First-principles data

With DD-PBE0, we obtain for Zr at the Ag position (site 1 of 2) in orthorhombic Ag$_{3}$PS$_{4}$ (Pmn2$_{1}$, no. 31) (1/12 substitution) a theoretical largest gap near E$_{F}$ of 0.922 eV, a theoretical highest occupied to lowest unoccupied eigenvalue gap of 0.922 eV, a total spin moment m$_{s}$ of the cell of 1 μB and a largest local spin magnetic moment μ$_{spin}$ of 0.292 μB. In the lab, undoped Ag3PS4 (Pmn21) shows an optical gap of 2.43 eV (at room temperature, by diffuse reflectance).
Calculations on hexagonal LaMn$_{3}$Ge$_{2}$ (P6$_{3}$/mmc, no. 194) with PET-OMat-S (machine-learned potential) yield a V/N of 17.5 Å³ per atom.
Calculations on a (10-10) surface slab of Ti$_{4}$Nb$_{3}$Pt$_{2}$ (~8 Å thick, indexed on the ordered crystal's axes) with HSE12s (remark: doubtful: this k-mesh is coarse for a metal) yield an E$_{vac}$ − E$_{F}$ of 3.83 eV.
Calculations on Mg at the Mn position (site 1 of 2) in tetragonal Mn$_{2}$FeCoN$_{4}$ (I-4, no. 82) (1/8 substitution) with HSE06 yield an electronic density of states near the Fermi level (within about 0.4 eV) of 0.312 states/eV per atom.
With PBEsol, we obtain for In substituting for Zn in BeZnSi2As4 (I-4) (1 in 4) a substitutional energy of 1.18 eV.
Calculations on the tetragonal Na$_{2}$TlPS$_{4}$(100) surface (I-42m, no. 121) (film thickness 3.5 Å) with r2SCAN yield a valence band maximum below the vacuum level of 5.76 eV.
Calculations on the (001) surface of Ti2TaW2Mo4 (C2/m) (20.1 Å film) with PBEsol yield an E$_{vac}$ − E$_{F}$ of 4.60 eV.
With r²SCAN+SOC, we obtain for a neutral Zr vacancy (site 4 of 4) in monoclinic HfZr$_{4}$TiN$_{6}$ (Pm, no. 6) (24-atom cell, μ$_{i}$ = μ$_{i}$(pure element)) a formation energy of 2.78 eV.
With r2SCAN, we obtain for a (100) surface slab of Rh$_{3}$Sn$_{4}$ (≈12 Å thick, Rh → Cu substitution at the outermost Rh sites) an electronic density of states near the Fermi level (within about 0.2 eV) of 0.516 states/eV per atom.
With PBEsol, we obtain for monoclinic ordered Mg$_{0.75}$Zn$_{0.25}$O (Pm, no. 6) a V/N of 11.9 Å³ per atom.
Calculations on a neutral Ga vacancy in tetragonal ordered In$_{0.5}$Ga$_{0.25}$Al$_{0.25}$N (P-42m, no. 111) (32-atom cell, μ$_{i}$ = μ$_{i}$(pure element)) with r2SCAN yield a formation energy of 7.27 eV.
With DD-RSH-CAM, we obtain for a neutral Y-on-Na antisite (site 2 of 2) in rhombohedral Na$_{2}$YTlBr$_{6}$ (R3, no. 146) (supercell size: 40 atoms) a theoretical largest gap near E$_{F}$ of 4.622 eV.